When Co3PtSi4 in P4mm, no. 99 is calculated with PET-OMat-S (machine-learned potential), the volume is 12.3 Å³/atom.

We ran GFN1-xTB (tight binding) on nantokite (cuprous chloride) ([110] axis strained by +4.5%, remaining dimensions unchanged) and found that its lowest optical phonon at the zone centre (negative if imaginary) is 202.0 cm⁻¹.

When HfO6Pb2Zr in P4/mmm, no. 123 is calculated with PBEsol (remark: doubtful), the hole mass (harmonic mean over directions) is 0.457 m_e.

We ran PBE on Li3Cu3NAs in Pmmm and found that its formation energy is 0.04 eV/atom.

We ran LDA (VWN) on ZrTaC2 in P4/mmm and found that its density of states within about 0.2 eV of the Fermi level is 0.291 states/eV per atom and its mean Fermi velocity is 7.371 10⁵ m/s.

We ran LDA on niobium arsenide in I41md, no. 109 and found that its volume is 16.9 Å³/atom. Measurements on it find a volume of 17.39 Å³/atom (diffraction).

We ran PBE on Ge2N4Sn in Imma, no. 74 ((001) plane strained biaxially by -0.75%) and found that its hole mass (harmonic mean over directions) is 0.726 m_e, its energy relative to the unstrained cell is 1.430 meV/atom and its mean in-plane stress, positive in tension is -2.537 GPa.

We ran PBEsol on cubic perovskite BaNbO3 and found that its lattice constant a is 4.082 Å, its density is 6.793 g/cm³, its mean distance to the nearest neighbour is 2.210 Å, its shortest distance from O to its first shell of neighbours is 2.041 Å and its longest distance from O to its first shell of neighbours is 2.041 Å. Measurements on it find a = 4.093 Å (perovskite, second of two samples, powder diffraction).